* Tl2TeBr6 (Fm-3m, cubic): HSE06 calculated electronic band gap 2.34 eV; vs experiment: Tl2TeBr6 (P4/mnc): optical gap = 2.06 eV (optical)